First-principles data

bcc iron, (001) slab, 5.7 Å thick
functional: PBE
electronic density of states near the Fermi level (within about 0.2 eV): 1.374 states/eV per atom
spin polarization near EF: -68.61 %
highest spin magnetic moment among all atomic sites: 2.926 Bohr magnetons

trigonal tellurium (P3_121, trigonal)
functional: LDA
average volume per atom: 31 A^3/atom
measured: volume = 33.94 Å³/atom (diffraction)

ordered TiTe1.5S0.5, sheet
functional: r2SCAN
theoretical band-gap energy: 0.0 eV

SnGeO4 (P21/c), (010) surface, 4.6 Å film
functional: PW91
CBM depth below vacuum: 6.2 eV